DFT results

r2SCAN run on VIr₂Rh (space group P4/mmm) finished: density = 16.33 g cm⁻³, average nearest-neighbor distance = 2.681 angstrom, mean interatomic distance between iridium and its 12 nearest neighbouring atoms = 2.685 angstrom, mean interatomic distance between rhodium and its 12 nearest neighbouring atoms = 2.685 angstrom
r2SCAN run on LiScSnPbO₆ (space group R3) finished: density = 6.519 g cm⁻³, average nearest-neighbor distance = 2.058 angstrom, a-axis lattice constant = 5.376 angstrom, length of lattice vector c = 14.46 angstrom, mean interatomic distance between lead and its 6 nearest neighbouring atoms = 2.190 angstrom, mean interatomic distance between tin and its 6 nearest neighbouring atoms = 2.082 angstrom
r2SCAN run on Ta₂VCo₂Ni (space group C2/m) finished: density = 12.55 g cm⁻³, average nearest-neighbor distance = 2.494 angstrom, a-axis lattice constant = 8.107 angstrom, unit cell dimension b = 4.864 angstrom, length of lattice vector c = 4.774 angstrom, lattice angle β of the conventional cell = 124.1 °
HSE06 run on MgZnSn₂P₃Sb (space group P1) finished: density = 4.347 g cm⁻³, average nearest-neighbor distance = 2.490 angstrom, a-axis lattice constant = 5.904 angstrom, unit cell dimension b = 5.964 angstrom, length of lattice vector c = 7.176 angstrom, mean interatomic distance between zinc and its 4 nearest neighbouring atoms = 2.484 angstrom
r2SCAN run on Ta₂VN₃ (space group Cm) finished: density = 12.47 g cm⁻³, average nearest-neighbor distance = 2.145 angstrom, a-axis lattice constant = 7.502 angstrom, unit cell dimension b = 2.892 angstrom, length of lattice vector c = 5.714 angstrom, lattice angle β of the conventional cell = 102.2 °
r2SCAN run on Na2AgTlBr3Cl3 (space group P1) finished: density = 4.265 g cm⁻³, average nearest-neighbor distance = 2.695 angstrom, a-axis lattice constant = 6.989 angstrom, unit cell dimension b = 7.101 angstrom, length of lattice vector c = 7.465 angstrom, mean interatomic distance between chlorine and its 4 nearest neighbouring atoms = 2.801 angstrom
r2SCAN run on Zn₂Al (space group P3̄m1) finished: density = 5.822 g cm⁻³, average nearest-neighbor distance = 2.664 angstrom, a-axis lattice constant = 2.864 angstrom, length of lattice vector c = 6.336 angstrom, mean bond length between the Al site and its 12 nearest neighbours = 2.782 angstrom
r2SCAN run on MgZn5S3Se3 (space group P3m1) finished: density = 4.375 g cm⁻³, average nearest-neighbor distance = 2.386 angstrom, a-axis lattice constant = 3.941 angstrom, length of lattice vector c = 19.31 angstrom, mean bond length between the Mg site and its 4 nearest neighbours = 2.431 angstrom
r2SCAN run on NbRu2 (space group Fd-3m) finished: density = 10.61 g cm⁻³, average nearest-neighbor distance = 2.683 angstrom, a-axis lattice constant = 7.176 angstrom, mean bond length between the Ru site and its 6 nearest neighbours = 2.537 angstrom
r2SCAN run on CaCu₄Sb₂ (space group R3̄m) finished: density = 6.958 g cm⁻³, average nearest-neighbor distance = 2.668 angstrom, a-axis lattice constant = 4.309 angstrom, length of lattice vector c = 23.95 angstrom, mean bond length between the Sb site and its 4 nearest neighbours = 2.605 angstrom
PBEsol run on AgLa (space group Pm3̄m) finished: density = 7.758 g cm⁻³, average nearest-neighbor distance = 3.249 angstrom, a-axis lattice constant = 3.752 angstrom, mean bond length between the Ag site and its 8 nearest neighbours = 3.249 angstrom; vs experiment: a = 3.814 Å (CsCl type, polycrystal, 298 K, X-ray diffraction)
r2SCAN run on ordered Mg₀.₂₅Zn₀.₇₅Te (space group P4̄3m), biaxially strained by +1.5% in the (110) plane finished: density = 4.986 g cm⁻³, average nearest-neighbor distance = 2.684 angstrom, d_min(Mg–first shell) = 2.774 angstrom, distance from Mg to its farthest first-shell neighbor = 2.788 angstrom, strain perpendicular to the (110) plane = -1.072 %
HSE06 run on magnesium antimonate (space group P3̄1m) finished: density = 5.745 g cm⁻³, average nearest-neighbor distance = 2.005 angstrom, a-axis lattice constant = 5.163 angstrom, length of lattice vector c = 4.555 angstrom, mean bond length between the Sb site and its 6 nearest neighbours = 1.983 angstrom; vs experiment: a = 5.116, c = 4.538 Å (powder XRD); MgSb2O6 (bystromite, P42/mnm): density 5.7 g/cm³
HSE06 run on Mg3Zn4Se7 (space group R3) finished: density = 4.293 g cm⁻³, average nearest-neighbor distance = 2.492 angstrom, a-axis lattice constant = 10.87 angstrom, length of lattice vector c = 10.07 angstrom, mean bond length between the Mg site and its 4 nearest neighbours = 2.567 angstrom
r2SCAN run on inverse Heusler Fe2CoSi (space group F-43m), +0.75% biaxial strain in the (001) plane finished: density = 7.604 g cm⁻³, average nearest-neighbor distance = 2.416 angstrom, d_min(Fe–first shell) = 2.416 angstrom, distance from Fe to its farthest first-shell neighbor = 2.416 angstrom, strain perpendicular to the (001) plane = -0.818 %
r2SCAN run on Ti₂WAl₉ (space group Fmmm) finished: density = 4.733 g cm⁻³, average nearest-neighbor distance = 2.684 angstrom, a-axis lattice constant = 5.382 angstrom, unit cell dimension b = 8.442 angstrom, length of lattice vector c = 16.14 angstrom, mean bond length between the W site and its 12 nearest neighbours = 2.791 angstrom
HSE06 run on Cs2NaLuI6 (space group Fm-3m) finished: density = 4.420 g cm⁻³, average nearest-neighbor distance = 3.263 angstrom, a-axis lattice constant = 12.26 angstrom, mean bond length between the I site and its 2 nearest neighbours = 3.064 angstrom
HSE06 run on NaLi₂SeCl (space group I4mm) finished: density = 2.152 g cm⁻³, average nearest-neighbor distance = 2.552 angstrom, a-axis lattice constant = 4.074 angstrom, length of lattice vector c = 14.07 angstrom, mean bond length between the Na site and its 20 nearest neighbours = 3.876 angstrom
HSE06 run on MnBeZn2O4 (space group I-42m) finished: density = 5.035 g cm⁻³, average nearest-neighbor distance = 1.792 angstrom, a-axis lattice constant = 4.484 angstrom, length of lattice vector c = 8.488 angstrom, mean bond length between the Mn site and its 4 nearest neighbours = 2.057 angstrom
r2SCAN run on LaAg₂Al₃ (space group P6/mmm) finished: density = 6.076 g cm⁻³, average nearest-neighbor distance = 2.809 angstrom, a-axis lattice constant = 5.596 angstrom, length of lattice vector c = 4.390 angstrom, mean bond length between the Ag site and its 6 nearest neighbours = 2.725 angstrom
PBEsol run on La₃Sn₂Ga (space group P3̄m1) finished: density = 7.010 g cm⁻³, average nearest-neighbor distance = 3.286 angstrom, a-axis lattice constant = 5.471 angstrom, length of lattice vector c = 6.615 angstrom, mean bond length between the Sn site and its 14 nearest neighbours = 3.570 angstrom
r2SCAN run on Sr₂Zn₃Ge (space group Pmm2) finished: density = 4.915 g cm⁻³, average nearest-neighbor distance = 2.794 angstrom, a-axis lattice constant = 4.306 angstrom, unit cell dimension b = 4.522 angstrom, length of lattice vector c = 7.704 angstrom, mean bond length between the Zn site and its 3 nearest neighbours = 2.536 angstrom
rev-vdW-DF2 run on AsSBr (space group P63mc) finished: density = 4.241 g cm⁻³, average nearest-neighbor distance = 2.616 angstrom, a-axis lattice constant = 3.694 angstrom, length of lattice vector c = 12.38 angstrom, mean bond length between the S site and its 3 nearest neighbours = 2.511 angstrom
r2SCAN run on BaCuAgVS4 (space group C2) finished: density = 4.440 g cm⁻³, average nearest-neighbor distance = 2.377 angstrom, a-axis lattice constant = 9.472 angstrom, unit cell dimension b = 8.130 angstrom, length of lattice vector c = 6.344 angstrom, lattice angle β of the conventional cell = 131.7 °
r2SCAN run on TaRuGe (space group P6̄m2) finished: density = 12.87 g cm⁻³, average nearest-neighbor distance = 2.594 angstrom, a-axis lattice constant = 4.264 angstrom, length of lattice vector c = 2.906 angstrom, mean bond length between the Ta site and its 14 nearest neighbours = 2.866 angstrom
r2SCAN run on MgHg₂ZnSeTe₃ (space group Cm) finished: density = 6.275 g cm⁻³, average nearest-neighbor distance = 2.651 angstrom, a-axis lattice constant = 14.83 angstrom, unit cell dimension b = 4.478 angstrom, length of lattice vector c = 7.706 angstrom, lattice angle β of the conventional cell = 99.91 °
HSE06 run on K2NiF4-type rubidium tetrafluorozincate (space group I4/mmm) finished: density = 4.324 g cm⁻³, average nearest-neighbor distance = 2.278 angstrom, a-axis lattice constant = 4.172 angstrom, length of lattice vector c = 13.78 angstrom, mean bond length between the Zn site and its 6 nearest neighbours = 2.062 angstrom; vs experiment: a = 4.104, c = 13.28 Å (K2NiF4 type)
r2SCAN run on Mg₂ZnS₃ (space group P3̄m1) finished: density = 3.405 g cm⁻³, average nearest-neighbor distance = 2.567 angstrom, a-axis lattice constant = 3.644 angstrom, length of lattice vector c = 8.913 angstrom, mean bond length between the S site and its 6 nearest neighbours = 2.576 angstrom
r2SCAN run on Sc2Ni2Ga (space group Immm) finished: density = 5.841 g cm⁻³, average nearest-neighbor distance = 2.489 angstrom, a-axis lattice constant = 4.081 angstrom, unit cell dimension b = 5.109 angstrom, length of lattice vector c = 7.553 angstrom, mean bond length between the Ga site and its 4 nearest neighbours = 2.461 angstrom
r2SCAN run on Ba₄Zn₃HgAs₄ (space group P1) finished: density = 5.899 g cm⁻³, average nearest-neighbor distance = 2.835 angstrom, a-axis lattice constant = 5.958 angstrom, unit cell dimension b = 8.391 angstrom, length of lattice vector c = 8.396 angstrom, mean first-shell distance at the Ba site = 3.419 angstrom
r2SCAN run on Hf₂SiGeO₈ (space group I4̄m2) finished: density = 7.295 g cm⁻³, average nearest-neighbor distance = 1.754 angstrom, a-axis lattice constant = 6.607 angstrom, length of lattice vector c = 6.108 angstrom, mean interatomic distance between silicon and its 4 nearest neighbouring atoms = 1.632 angstrom, mean interatomic distance between germanium and its 4 nearest neighbouring atoms = 1.735 angstrom
r2SCAN run on LuGa₄N₅ (space group I4/m) finished: density = 8.422 g cm⁻³, average nearest-neighbor distance = 2.037 angstrom, a-axis lattice constant = 6.764 angstrom, length of lattice vector c = 4.515 angstrom, mean bond length between the Lu site and its 6 nearest neighbours = 2.265 angstrom